Calculated properties

## NbW3Se8 [P-6m2], +2% biaxial strain in the (0001) plane
LAK results
electronic DOS in a window of about ±0.4 eV centered on the Fermi energy: 0.214 states/eV per atom

## Mg2ScTa [Pmm2], -1% biaxial strain in the (001) plane
vdW-DF2 results
electronic DOS in a window of about ±0.2 eV centered on the Fermi energy: 0.959 states/eV per atom

## cubic SrSnO3
GGA-PBEsol results
remark: doubtful
harmonic mean of the directional hole effective masses: 0.991 m_0

## W3S4Se2, sheet, +4.5% biaxial strain in its plane
GGA-PBEsol results
remark: doubtful
ionization potential: 5.13 eV

## SnIn2Se4, sheet
GGA-PBE results
work function Φ: 5.22 eV

## HfZrN2 [P4/mmm], +0.8% biaxial strain in the (001) plane
GGA-PBEsol results
strain perpendicular to the (001) plane: -0.348 %

## copper tin zinc oxide CuSn2ZnO4 [P4mm]
r2SCAN+rVV10 results
cell length a: 3.804 Å
lattice parameter c: 7.797 Å
ρ: 6.332 g/cm³
average distance from each atom to its closest neighbor: 2.030 Å
shortest O–X distance (X in the first shell): 1.931 Å
maximum first-shell bond length around oxygen: 2.186 Å

## ordered WS0.75Se1.25 [P3m1], +2% biaxial strain in the (0001) plane
rev-vdW-DF2 results
effective mass of electrons: 0.42 m_0

## 1T-HfS2 [P-3m1], -1% biaxial strain in the (0001) plane
PBE+D3(BJ) results
computed direct gap Eg,dir: 1.739 eV

## In-Ni compound InNi3 [I4/mmm]
SevenNet-l3i5 (machine-learned potential) results
G_Hill: 48.12 GPa
polycrystalline Young's modulus (Hill): 130.6 GPa
elastic constant C11: 202.6 GPa
elastic constant C12: 119.4 GPa
elastic constant C13: 138.8 GPa
elastic constant C33: 170.8 GPa

## Fe-Co-Ni-Au compound FeCo2Ni4Au [Pmm2], -1% biaxial strain in the (100) plane
GGA-PBEsol results
average volume per atom: 11.2 Å³/atom

## Na2HCl [R-3m]
PBEsol+D3(BJ) results
average volume per atom: 17.2 Å³/atom

## AlGe2TaO6 [P4/mmm]
GGA-PBEsol results
remark: doubtful
harmonic mean of the directional hole effective masses: 0.443 m_0

## metacinnabar (HgS)
GGA-PBE results
K0: 51 GPa
experimental value: HgS (phase not stated): bulk modulus = 68.6 GPa

## ordered ZnS0.75Se0.25 [P3m1]
CHGNet 0.3.0 (machine-learned potential) results
average volume per atom: 21.0 Å³/atom

## HgTe [F-43m]
GGA-PBEsol results
G_Hill: 14.27 GPa
polycrystalline Young's modulus (Hill): 38.44 GPa
total energy with respect to the P3121 structure: -83.57 meV atom⁻¹
ν (Hill average): 0.347
longitudinal sound velocity vl (polycrystalline): 2.782 km/s
transverse elastic wave velocity in the polycrystal: 1.346 km/s
experimental value: shear modulus = 14.7 GPa, Young's modulus = 39.4 GPa (290 K, Hill average from single-crystal stiffnesses), Poisson's ratio = 0.344 (isotropic average of measured elastic constants), longitudinal speed of sound = 2.76 km/s (298 K)

## K-Co-Hg compound KCo2Hg9 [P6/mmm]
r2SCAN+rVV10 results
electronic DOS in a window of about ±0.4 eV centered on the Fermi energy: 0.493 states/eV per atom
spin polarization P close to the Fermi level: -32.47 %
highest spin magnetic moment among all atomic sites: 1.816 μB

## WMo2 [Fmmm], +1.5% biaxial strain in the (001) plane
SevenNet-l3i5 (machine-learned potential) results
remark: without LO-TO splitting
highest optical phonon frequency at Γ: 215 cm-1

## In2GaAlO6 [P-6m2], -1.5% uniaxial strain along [11-20]
DFT-LDA results
⟨ε⊥⟩: 0.506 %

## ordered Zr0.5Ti0.5S2 [P-3m1], +1% biaxial strain in the (0001) plane
r²SCAN results
computed band gap Eg: 0.29 eV

## hafnium zirconium titanium oxide HfZr2TiO8 [I-42m], +1.6% uniaxial strain along [001]
GGA-PBE results
remark: doubtful
effective mass of electrons: 3.06 m_0

## CsAu [Pm-3m]
HSE06+D3(BJ) results
computed band gap Eg: 1.05 eV
experimental value: optical gap = 2.6 eV (optical absorption)

## Ru-Co compound RuCo5 [P-3m1]
SevenNet-l3i5 (machine-learned potential) results
average volume per atom: 11.6 Å³/atom

## HfSSe [C2/m]
rev-vdW-DF2 results
remark: doubtful
effective mass of electrons: 0.44 m_0

## ordered In0.5Al0.5Sb [P3m1]
GW (G0W0@PBE) results
computed direct gap Eg,dir: 0.729 eV

## rutile VO2
GGA-PBEsol results
remark: doubtful: it includes the strain energy of another functional's geometry
formation energy from the elements: -2.46 eV per atom
experimental value: formation enthalpy = -2.46 eV/atom (tetragonal)

## tin oxide SnO, free-standing 2D crystal, -1.6% biaxial strain in its plane
GGA-PBE results
computed direct gap Eg,dir: 2.723 eV

## K4BiPCl12 [R-3m]
r²SCAN results
computed direct gap Eg,dir: 1.207 eV

## MgSn5O6 [P4mm], +1.5% biaxial strain in the (001) plane
r2SCAN+D3(BJ) results
cell length a: 3.877 Å
lattice parameter c: 14.03 Å
ρ: 5.620 g/cm³
average distance from each atom to its closest neighbor: 2.170 Å
shortest Mg–X distance (X in the first shell): 1.980 Å
maximum first-shell bond length around magnesium: 1.980 Å

## Bi3SbSeSTe4, free-standing 2D crystal
GLLB-SC results
computed band gap Eg: 1.61 eV

## HgZnSTe [R3m], at 6 GPa
Stillinger-Weber (force field) results
remark: without LO-TO splitting
highest optical phonon frequency at Γ: 426 cm-1

## HgZnPI [Pmm2], +1% biaxial strain in the (001) plane
mBJ results
remark: doubtful
harmonic mean of the directional hole effective masses: 2.424 m_0